{"compound": "tetragonal La2MoO6", "space_group": "I-42m", "lab value": "band gap 3.65 eV (powder, absorption edge from reflection spectrum)", "method": "B3PW91", "calculated bandgap energy [eV]": 5.22}
{"compound": "cubic SrTiPb2O6", "space_group": "F-43m", "method": "HSE06 hybrid DFT", "E_f [eV/atom]": -2.02}
{"compound": "CsCuZnSe2", "space_group": "Cmme", "method": "MACE-MPA-0 (machine-learned potential)", "lowest optical-branch frequency at the BZ center (negative for an imaginary mode) [cm⁻¹]": -29.40}
{"compound": "Mg2Sc3GaO8", "space_group": "R-3m", "method": "HSE06 hybrid DFT", "calculated lowest direct bandgap [eV]": 5.459}
{"compound": "orthorhombic TlOBr", "space_group": "Pmmn", "method": "r2SCAN meta-GGA", "calculated lowest direct bandgap [eV]": 1.145}
{"compound": "tetragonal Sr4BaS5", "space_group": "I4/mmm", "method": "DFT (PBEsol)", "elastic constant C13 [GPa]": 18.20, "elastic constant C33 [GPa]": 117.8, "elastic constant C44 [GPa]": 23.77, "VRH Poisson's ratio": 0.242, "longitudinal acoustic velocity (polycrystalline average) [km/s]": 4.928, "speed of sound (shear waves, polycrystal) [km/s]": 2.875}
{"compound": "A15 Ti3Ir", "system": "uniaxially strained by +1% along [001]", "method": "HSEsol", "DOS near E_F (about ±0.2 eV) [states/eV per atom]": 0.783, "total energy per atom referenced to zero strain [meV per atom]": -0.453, "axial stress under uniaxial loading (tensile positive) [GPa]": -0.617}
{"compound": "Na4AlGa3O8", "space_group": "P1", "system": "on the lattice of Cu4AlGa3O8", "method": "HSE06 hybrid DFT", "calculated bandgap energy [eV]": 5.40}
{"compound": "hexagonal Zr4HfSiN2", "space_group": "P-6m2", "system": "ε_biax = -1.2% in the (0001) plane", "method": "MACE-MPA-0 (machine-learned potential)", "volume per atom [Å^3/atom]": 16.6}
{"compound": "Nb8Ga", "space_group": "I4/mmm", "method": "r2SCAN+SOC", "volume per atom [Å^3/atom]": 17.7}
{"compound": "Ti2NiPt", "space_group": "Pmm2", "system": "at 2 GPa", "method": "SOGGA11", "calculated bandgap energy [eV]": 0.00}
{"compound": "TiSn3S8", "space_group": "P3m1", "system": "-2% uniaxial strain along [1-100]", "method": "r2SCAN+D3(BJ)", "volume per atom [Å^3/atom]": 21.9}
{"compound": "rhombohedral ZnGa2SnO6", "space_group": "R3", "method": "AM05", "hole effective mass (harmonic mean over directions) [m_0]": 2.015}
{"compound": "cubic Pb2AlNbO6", "space_group": "Fm-3m", "method": "vdW-DF2", "calculated bandgap energy [eV]": 2.68}
{"compound": "tetragonal Ti6CrWFe4", "space_group": "I4/mmm", "method": "DFT (PBEsol)", "DOS near E_F (about ±0.4 eV) [states/eV per atom]": 0.768}
{"compound": "monoclinic Tl3Ga3Se4Te2", "space_group": "Cm", "method": "r2SCAN+D3(BJ)", "E_f [eV/atom]": -0.38}
{"compound": "hexagonal MnSTe", "space_group": "P-6m2", "method": "r2SCAN+rVV10", "remark": "not the ground state", "DOS near E_F (about ±0.2 eV) [states/eV per atom]": 0.301, "DOS spin polarization near E_F [%]": 83.92, "maximum spin magnetic moment on a single atom [Bohr magnetons]": 3.748}
{"compound": "orthorhombic MnB4", "space_group": "Immm", "system": "++− spin pattern", "method": "BEEF-vdW", "remark": "doubtful: it includes the strain energy of another functional's geometry", "E − E(FM start) [meV per Mn atom]": -7.056}
{"compound": "W8Pt", "space_group": "I4/mmm", "method": "r2SCAN meta-GGA", "elastic constant C33 [GPa]": 474.1, "elastic constant C44 [GPa]": 122.6, "VRH Poisson's ratio": 0.335, "longitudinal acoustic velocity (polycrystalline average) [km/s]": 4.900, "speed of sound (shear waves, polycrystal) [km/s]": 2.444, "Debye temperature derived from elastic moduli [K]": 324.5}
{"compound": "orthorhombic PF3", "space_group": "Ama2", "system": "at 4 gigapascals", "method": "HSE06+D3", "remark": "doubtful", "electron effective mass [m_0]": 2.25}
{"compound": "tetragonal Hf3Ge2", "space_group": "P4/mbm", "system": "at 2.5 gigapascals", "method": "HSE03", "volume per atom [Å^3/atom]": 18.6}
{"compound": "orthorhombic AuSn", "space_group": "Immm", "lab value": "AuSn (hexagonal, P63/mmc): formation enthalpy -30.5 kJ/mol (298 K)", "method": "vdW-DF-C09", "remark": "doubtful: it includes the strain energy of another functional's geometry", "E_f [eV/atom]": -0.03}
{"compound": "tetragonal MgPt6Ga", "space_group": "P4/mmm", "method": "DFT-LDA", "DOS near E_F (about ±0.2 eV) [states/eV per atom]": 0.672}
{"compound": "trigonal Sr6Pt2Au", "space_group": "P-31m", "system": "ε_biax = -2.4% in the (0001) plane", "method": "optB88-vdW", "volume per atom [Å^3/atom]": 37.1}
{"compound": "TiSe2", "system": "nanosheet", "method": "r2SCAN meta-GGA", "lowest optical-branch frequency at the BZ center (negative for an imaginary mode) [cm⁻¹]": 136.9}
{"compound": "HgO", "space_group": "P63mc", "lab value": "HgO (Pnma): formation enthalpy -90.71 kJ/mol (298 K, red form)", "method": "r2SCAN meta-GGA", "remark": "doubtful: this method may have relaxed the cell to another structure than the given one", "E_f [eV/atom]": -0.24}
{"compound": "P4SiSe8", "space_group": "F-43m", "system": "on the lattice of V4SiSe8", "method": "HSE06 hybrid DFT", "calculated lowest direct bandgap [eV]": 1.746}
{"compound": "tetragonal YAlO2S", "space_group": "P4mm", "system": "ε_biax = -2.4% in the (001) plane", "method": "TASK", "optical absorption threshold at 10 per micron [eV]": 5.760, "reflectance R at λ = 589 nm [%]": 11.16, "589 nm refractive index": 2.003, "imaginary part of the refractive index at 589 nm": 0.000, "193 nm refractive index": 2.614, "imaginary part of the refractive index at 193 nm": 0.336}
{"compound": "monoclinic CsPH", "space_group": "C2/m", "system": "same cell size and shape as CsAsH", "method": "TASK", "calculated lowest direct bandgap [eV]": 2.175}
{"compound": "triclinic C4H8N10O8", "space_group": "P-1", "system": "ε_biax = -1.6% in the (010) plane", "lab value": "C4H8N10O8 (P-1): a = 5.769, b = 7.321, c = 8.406 Å (single crystal, 296 K, single-crystal X-ray diffraction, on the paper's own axes)", "method": "r2SCAN+D3(BJ)", "unit cell dimension a [Å]": 5.674, "b lattice parameter [Å]": 7.332, "c [Å]": 8.050, "D_calc [g/cm^3]": 1.932, "⟨d_NN⟩ [Å]": 1.197, "shortest C–neighbor distance in the first coordination shell [Å]": 1.312}
{"compound": "KB2BiO6", "space_group": "R-3", "method": "optB88-vdW", "elastic constant C33 [GPa]": 55.50, "elastic constant C44 [GPa]": 22.80, "VRH Poisson's ratio": 0.284, "longitudinal acoustic velocity (polycrystalline average) [km/s]": 4.585, "speed of sound (shear waves, polycrystal) [km/s]": 2.520, "Debye temperature derived from elastic moduli [K]": 348.4}
{"compound": "orthorhombic MgZr3Ir2NiIn2", "space_group": "Amm2", "method": "DFT (PBEsol)", "remark": "without LO-TO splitting", "highest Γ-point phonon frequency [cm⁻¹]": 319}